Computed values

AM05 gives orthorhombic TiMoVN₃ (Imm2) a volume of 9.3 Å³ per atom.
PW91 predicts that B2 CoAl (uniaxial [001] strain of +1.5%) has a density of states within about 0.2 eV of the Fermi energy of 0.421 states/eV per atom.
AM05 gives B2 HfRu (Pm-3m) a density of states within about 0.2 eV of the Fermi energy of 0.226 states/eV per atom, an avg. Fermi velocity v_F of 7.321 10⁵ m/s, an arithmetic mean of the Voigt and Reuss shear moduli of 107.3 GPa, a modulus of elasticity (Hill average) of 276.4 GPa, an elastic stiffness coefficient c11 of 410.8 GPa and an elastic stiffness coefficient c12 of 120.3 GPa.
PET-OMat-S (machine-learned potential) gives monoclinic CaCd₂ZnO₄ (Pm) a volume of 16.0 Å³ per atom.
GGA-PBEsol gives LuTlTe2 (I4/mcm) a volume of 32.3 Å³ per atom.
PET-OMat-S (machine-learned potential) gives NiCd3 (Pm-3m) (on the lattice of PdCd3) an arithmetic mean of the Voigt and Reuss shear moduli of 10.65 GPa, a modulus of elasticity (Hill average) of 30.13 GPa, an elastic stiffness coefficient c11 of 62.70 GPa, an elastic stiffness coefficient c12 of 56.68 GPa, an elastic stiffness coefficient c44 of 23.01 GPa and a polycrystalline Poisson's ratio ν (Hill average) of 0.414.
Experimentally, Gd2Mo2O7 (Fd-3m) has a saturation moment per atom of 1.436 μB (cubic pyrochlore, powder, 2.5 K, magnetisation). SCAN gives cubic Gd₂Mo₂O₇ (Fd3̄m) a net magnetic moment μ of 1.64 μB/atom.
WC gives L12 Fe₃Ga (Pm3̄m) a net magnetic moment μ of 1.70 μB/atom.
As measured, unstrained GaSb (F-43m) has a density of 5.6 g/cm³ (solid at its melting point). GGA-PBEsol gives wurtzite GaSb (P63mc) (+1.2% biaxial strain in the (0001) plane) a unit-cell parameter a of 4.359 Å, a unit-cell parameter c of 7.060 Å, a D_calc of 5.473 g cm⁻³, an average nearest-neighbour interatomic distance of 2.658 Å, a minimum distance from Sb to its nearest neighbors of 2.658 Å and a d_max from Sb to its first coordination shell of 2.664 Å.
GGA-PBEsol predicts that tetragonal CoNiSi₄ (P4/mmm) ((001)-plane biaxial strain: -3%) has a lowest zone-center optical phonon frequency (negative if imaginary) of 205.0 cm-1.
GLLB-SC gives Li2HfWO6 (R3) (remark: doubtful) a m_e* of 1.76 m₀.
GGA-PBEsol gives Ta2AsP (P-6m2) a bulk modulus of 202 GPa.